DFT results

At the r2SCAN+U level, CsFeF6 [Cmmm, orthorhombic] shows a largest atomic moment of 2.51 μB, a magnetisation of 0.00 T and a lead of parallel spins over the best other order of -1 meV per magnetic atom.
At the r2SCAN+U level, Ba2NiTeO6 [Fm-3m, cubic] shows a largest atomic moment of 1.73 μB, a magnetisation of 0.00 T and a lead of parallel spins over the best other order of -25 meV per magnetic atom.
At the r2SCAN+U level, NiCrO4 [Cmcm, orthorhombic] shows a largest atomic moment of 1.67 μB, a magnetisation of 0.00 T and a lead of parallel spins over the best other order of -6 meV per magnetic atom.
According to r2SCAN meta-GGA, Co6Ni9Ga [P-6m2, hexagonal] has a largest atomic moment of 2.09 μB, a magnetisation of 1.17 T, a size of the spin polarisation at Fermi level of 64 % and a lead of parallel spins over the best other order of 56 meV per magnetic atom.
According to r2SCAN meta-GGA, EuTiO3 [Pm-3m, cubic] (remark: the magnetic order is undecided) has a largest atomic moment of 6.66 μB, a magnetisation of 0.00 T and a lead of parallel spins over the best other order of -4 meV per magnetic atom. In the lab, EuTiO3 (I4/mcm) shows a saturation moment per atom of 1.386 μB (powder, in a saturating field, 1.3 K, saturation magnetisation above 1.4 T).
According to r2SCAN meta-GGA, Fe2Si3 [P-4c2] has a largest atomic moment of 0.56 μB, a magnetisation of 0.00 T and a lead of parallel spins over the best other order of -2 meV per magnetic atom.
According to r2SCAN meta-GGA, MnCoGe2 [P21] has a largest atomic moment of 2.74 μB, a magnetisation of 0.00 T, a size of the spin polarisation at Fermi level of 0.00 % and a lead of parallel spins over the best other order of -17 meV per magnetic atom.
According to r2SCANh, Li3MnAl3O8 [R-3m, rhombohedral] has a largest atomic moment of 2.57 μB, a magnetisation of 0.00 T and a lead of parallel spins over the best other order of -3 meV per magnetic atom.
At the r2SCAN+U level, CoFe3(PO4)4 [Pm, monoclinic] shows a largest atomic moment of 3.98 μB, a magnetisation of 0.04 T and a lead of parallel spins over the best other order of -51 meV per magnetic atom.
At the r2SCAN meta-GGA level, Cs2Au [Pbcn, orthorhombic] (remark: the magnetic order is undecided) shows a largest atomic moment of 0.03 μB, a magnetisation of 0.03 T and a size of the spin polarisation at Fermi level of 31 %.
According to r2SCAN meta-GGA, NaNi4O5 [C2/m] has a largest atomic moment of 1.58 μB, a magnetisation of 0.00 T, a size of the spin polarisation at Fermi level of 0.00 % and a lead of parallel spins over the best other order of -62 meV per magnetic atom.
At the r2SCAN meta-GGA level, LiTiOF [Pc, monoclinic] shows a largest atomic moment of 1.02 μB, a magnetisation of 0.00 T and a lead of parallel spins over the best other order of -143 meV per magnetic atom.
According to r2SCAN+U, Sr2NiWO6 [I4/m, tetragonal] has a largest atomic moment of 1.71 μB, a magnetisation of 0.00 T and a lead of parallel spins over the best other order of -13 meV per magnetic atom. As measured, it has an ordered moment of 1.9 μB (for Ni, give or take 0.2, at 1.5 K, by neutron diffraction, on a powder).
At the r2SCAN+U level, PbVO3 [Imma, orthorhombic] shows a largest atomic moment of 0.70 μB, a magnetisation of 0.00 T and a lead of parallel spins over the best other order of -1 meV per magnetic atom.
At the HSE06+D3 level, VS2 [P6_3/mmc, hexagonal] shows a largest atomic moment of 0.95 μB, a magnetisation of 0.00 T and a lead of parallel spins over the best other order of -2 meV per magnetic atom.
According to r2SCAN meta-GGA, NiTi2O5 [Cmcm, orthorhombic] has a largest atomic moment of 1.61 μB, a magnetisation of 0.00 T and a lead of parallel spins over the best other order of -4 meV per magnetic atom.
According to r2SCAN meta-GGA, Sr4BiO7 [P2_1, monoclinic] (remark: the magnetic order is undecided) has a largest atomic moment of 0.80 μB, a magnetisation of 0.06 T and a lead of parallel spins over the best other order of 0.0 meV per magnetic atom.
At the r2SCAN meta-GGA level, BaMn2Sn2 [I4/mmm, tetragonal] shows a largest atomic moment of 4.15 μB, a magnetisation of 0.00 T, a size of the spin polarisation at Fermi level of 0.00 % and a lead of parallel spins over the best other order of -93 meV per magnetic atom.
At the r2SCAN meta-GGA level, Gd3Y13O24 [P1, triclinic] (remark: the magnetic order is undecided) shows a largest atomic moment of 6.85 μB, a magnetisation of 0.14 T and a lead of parallel spins over the best other order of -2 meV per magnetic atom.
At the r2SCAN+U+rVV10 level, LiMoF4 [P2_1/c, monoclinic] shows a largest atomic moment of 1.70 μB, a magnetisation of 0.00 T and a lead of parallel spins over the best other order of -1 meV per magnetic atom.
At the r2SCAN meta-GGA level, Zr2Ti6Tc [P-31m, trigonal] shows a largest atomic moment of 0.56 μB, a magnetisation of 0.00 T, a size of the spin polarisation at Fermi level of 0.00 % and a lead of parallel spins over the best other order of -21 meV per magnetic atom.
According to r2SCAN+U, V4O9 [C2/c, monoclinic] (remark: the magnetic order is undecided) has a largest atomic moment of 0.81 μB, a magnetisation of 0.18 T and a lead of parallel spins over the best other order of 0.0 meV per magnetic atom.
According to r2SCAN meta-GGA, FeZn3 [R-3m] has a largest atomic moment of 2.73 μB, a magnetisation of 0.00 T, a size of the spin polarisation at Fermi level of 0.00 % and a lead of parallel spins over the best other order of -34 meV per magnetic atom.
At the r2SCAN+U level, MnTiO4 [Cmmm, orthorhombic] shows a largest atomic moment of 2.61 μB, a magnetisation of 0.00 T and a lead of parallel spins over the best other order of -6 meV per magnetic atom.
At the r2SCAN meta-GGA level, Mn3ScO6 [Ibca, orthorhombic] (remark: the magnetic order is undecided) shows a largest atomic moment of 3.22 μB, a magnetisation of 0.00 T and a lead of parallel spins over the best other order of -16 meV per magnetic atom.
At the r2SCAN+U level, Cu2Pd3O8 [Cmmm, orthorhombic] shows a largest atomic moment of 0.68 μB, a magnetisation of 0.00 T, a size of the spin polarisation at Fermi level of 98 % and a lead of parallel spins over the best other order of -19 meV per magnetic atom.
At the r2SCAN+U level, K2Cu3(SeO3)4 [C2/m, monoclinic] shows a largest atomic moment of 0.71 μB, a magnetisation of 0.00 T and a lead of parallel spins over the best other order of -12 meV per magnetic atom.
At the r2SCAN+rVV10 level, MgMo3Te4I4 [R3m, rhombohedral] shows a largest atomic moment of 0.44 μB, a magnetisation of 0.00 T and a lead of parallel spins over the best other order of -2 meV per magnetic atom.
At the r2SCAN meta-GGA level, Fe2Ni3Cu [Cmmm] shows a largest atomic moment of 3.05 μB, a magnetisation of 1.41 T, a size of the spin polarisation at Fermi level of 73 % and a lead of parallel spins over the best other order of 22 meV per magnetic atom.
According to r2SCAN+U, Na3CaFe2(PO4)3 [C2/m] has a largest atomic moment of 3.47 μB, a magnetisation of 0.00 T and a lead of parallel spins over the best other order of -2 meV per magnetic atom.
At the r2SCAN meta-GGA level, Sr2Fe3O3Se2 [Pbam, orthorhombic] shows a largest atomic moment of 3.19 μB, a magnetisation of 0.00 T and a lead of parallel spins over the best other order of -90 meV per magnetic atom. In the lab, it shows an ordered moment of 3.38 μB (for Fe, 20 K, neutron powder diffraction).
At the r2SCAN meta-GGA level, MgFe2AlN4 [I-4, tetragonal] shows a largest atomic moment of 3.23 μB, a magnetisation of 0.13 T and a size of the spin polarisation at Fermi level of 89 %.